Computed values

Compound & Space group & System & observed & Method & Result \\
\hline
BaSnS$_2$ & R$\bar{3}$m & constrained to the PbSnS$_2$ lattice & unstrained BaSnS2 (monoclinic, P21/c): Debye temperature 198 K (powder, calorimetric, heat capacity) & PBEsol & c$_{33}$ 109.3 GPa; c$_{44}$ 67.79 GPa; Poisson's ratio from the Hill-averaged bulk and shear moduli 0.354; isotropic aggregate V$_P$ 4.847 km/s; transverse elastic wave velocity in the polycrystal 2.302 km/s; Debye temperature from elastic constants 264.8 K \\
Hg4Se3S & P-43m & on the lattice of Cd4Se3S & - & HSE06 & calculated band gap 0.00 eV \\
ordered In$_{0.8}$Al$_{0.2}$P & Imm2 & (100)-plane biaxial strain: -2.4% & In0.8Al0.2P (P63mc): band gap 1.8 eV (nanostructure, 300 K, broad cathodoluminescence peak assigned to the shell) & PBE & calculated band gap 0.93 eV \\
ordered Hf$_{0.25}$Zr$_{0.25}$Ti$_{0.5}$O$_2$ & I$\bar{4}$ & - & - & HSE06 & calculated band gap 4.76 eV \\
BaIn2Si2 & P4mm & - & - & PET-OMat-S (machine-learned potential) & formation energy -0.02 eV per atom \\
Y$_3$Ge$_6$N$_{11}$ & P4bm & (001)-plane biaxial strain: +1% & - & PBEsol & calculated minimum vertical band gap 2.731 eV \\
half-Heusler ScPtSb & F$\bar{4}$3m & - & - & GW (G0W0 from PBEsol) & calculated band gap 0.80 eV \\
CaHfLi$_2$Sn$_4$ & P4/mmm & - & - & PBEsol & formation energy -0.44 eV per atom \\